Calculated properties

MACE-MPA-0+D3(BJ) (machine-learned potential) gives Ta₃SbO₁₀ [#6] (remark: without LO-TO splitting) a highest optical phonon frequency at Γ of 920 1/cm.
GGA-PBE gives InTe [#140] (remark: without LO-TO splitting) a highest optical phonon frequency at Γ of 176 1/cm.
LDA gives 2H delafossite AgInO₂ ((0001) plane strained biaxially by -2%) (remark: without LO-TO splitting) a highest optical phonon frequency at Γ of 678 1/cm. Experiment gives unstrained AgInO2 (3-layer polytype, R-3m) a highest zone-centre phonon of 614 cm⁻¹ (powder, Raman).
GGA-PBE gives PbGe₇ [#38] (remark: without LO-TO splitting) a highest optical phonon frequency at Γ of 258 1/cm.
PET-OMat-S (machine-learned potential) gives LaYO₃ [#156] (remark: without LO-TO splitting) a highest optical phonon frequency at Γ of 480 1/cm.
PET-OMat-S (machine-learned potential) gives TiSi [Cmmm] (remark: without LO-TO splitting) a highest optical phonon frequency at Γ of 368 1/cm.
MACE-MPA-0 (machine-learned potential) predicts that MgCd2O3 [P-3m1] (-2% biaxial strain in the (0001) plane) (remark: without LO-TO splitting) has a highest optical phonon frequency at Γ of 505 1/cm.
PET-OMAD-S (machine-learned potential) gives In₃PAs₂ [#119] (remark: without LO-TO splitting) a highest optical phonon frequency at Γ of 300 1/cm.
r²SCAN gives hcp Zn [P63/mmc] (-2% uniaxial strain along [0001]) (remark: without LO-TO splitting) a highest optical phonon frequency at Γ of 162 1/cm. Experiment gives unstrained Zn (hcp, P63/mmc) a highest zone-centre phonon of 4.57 THz (80 K, Γ3+ mode).
PET-OMat-S (machine-learned potential) predicts that HgZn5Se2Te4 [P3m1] (remark: without LO-TO splitting) has a highest optical phonon frequency at Γ of 213 1/cm.
r²SCAN predicts that Sn2CGe [P-4m2] (remark: without LO-TO splitting) has a highest optical phonon frequency at Γ of 479 1/cm.
SevenNet-l3i5 (machine-learned potential) gives Ni2AlSe2 [I4/mmm] (remark: without LO-TO splitting) a highest optical phonon frequency at Γ of 224 1/cm.
MACE-MPA-0 (machine-learned potential) gives In₂GeSiO₇ [#8] (remark: without LO-TO splitting) a highest optical phonon frequency at Γ of 1009 1/cm.
PET-OMAD-S (machine-learned potential) gives Zn₅Sn [#155] (remark: without LO-TO splitting) a highest optical phonon frequency at Γ of 191 1/cm.
Stillinger-Weber (force field) predicts that HgCdSTe [#160] (remark: without LO-TO splitting) has a highest optical phonon frequency at Γ of 347 1/cm.
GGA-PBEsol gives K2ClBr [R-3m] (+0.75% biaxial strain in the (0001) plane) (remark: without LO-TO splitting) a highest optical phonon frequency at Γ of 148 1/cm.
GGA-PBEsol gives zinc blende Sn₀.₅Ge₀.₅ (remark: without LO-TO splitting) a highest optical phonon frequency at Γ of 228 1/cm.
GGA-PBE gives CsCl-type RuAl (+2% strain along the [111] axis, no transverse cell relaxation) (remark: without LO-TO splitting) a highest optical phonon frequency at Γ of 306 1/cm.
GGA-PBEsol predicts that tetragonal WSi₂ ((001) plane strained biaxially by -3.6%) (remark: doubtful: differences from other cells or methods may come from unequal k-meshes, smearings or other settings; without LO-TO splitting) has a highest optical phonon frequency at Γ of 442 1/cm. In experiments on WSi2 (I4/mmm), the highest zone-centre phonon is 450 cm⁻¹ (film, Raman scattering).
GGA-PBEsol predicts that ZnNiTe₂ [#164] (remark: without LO-TO splitting) has a highest optical phonon frequency at Γ of 180 1/cm.
r²SCAN gives ScGaO₃ [#8] (at the lattice parameters of ScAlO₃) (remark: without LO-TO splitting) a highest optical phonon frequency at Γ of 788 1/cm.
MACE-MPA-0 (machine-learned potential) gives Sc₂GaN₃ [#164] ((0001) plane strained biaxially by -1.5%) (remark: without LO-TO splitting) a highest optical phonon frequency at Γ of 641 1/cm.
PET-OMAD-S (machine-learned potential) gives BaPd5 [P6/mmm] (remark: without LO-TO splitting) a highest optical phonon frequency at Γ of 234 1/cm.
PET-MAD-S 1.6 (machine-learned potential) predicts that CsTlBr₂ [#164] (remark: without LO-TO splitting) has a highest optical phonon frequency at Γ of 92 1/cm.
SevenNet-0 (machine-learned potential) predicts that InGa₂YN₄ [#111] (remark: without LO-TO splitting) has a highest optical phonon frequency at Γ of 571 1/cm.
SevenNet-l3i5 (machine-learned potential) predicts that ordered CdS₀.₅Se₀.₅ [#156] (remark: without LO-TO splitting) has a highest optical phonon frequency at Γ of 243 1/cm.
PET-MAD-S 1.6 (machine-learned potential) predicts that In₂Ga₃AuSb₆ [#156] (remark: without LO-TO splitting) has a highest optical phonon frequency at Γ of 215 1/cm.
PET-OMat-S (machine-learned potential) gives GeSi₅ [#44] (at 8 GPa) (remark: without LO-TO splitting) a highest optical phonon frequency at Γ of 541 1/cm.
GFN1-xTB (tight binding) gives B1 InN (uniaxial strain ε = -0.75% along [001]) (remark: without LO-TO splitting) a highest optical phonon frequency at Γ of 273 1/cm. In the lab, InN (F-43m) shows a highest zone-centre phonon of 457 cm⁻¹ (film, Raman scattering).
GGA-PBE gives B2 CoFe (remark: without LO-TO splitting) a highest optical phonon frequency at Γ of 240 1/cm.
GGA-PBEsol gives Ti₂GaSi [#194] (remark: without LO-TO splitting) a highest optical phonon frequency at Γ of 434 1/cm.
PET-OMAD-S (machine-learned potential) gives SnC7 [P-43m] (remark: without LO-TO splitting) a highest optical phonon frequency at Γ of 1132 1/cm.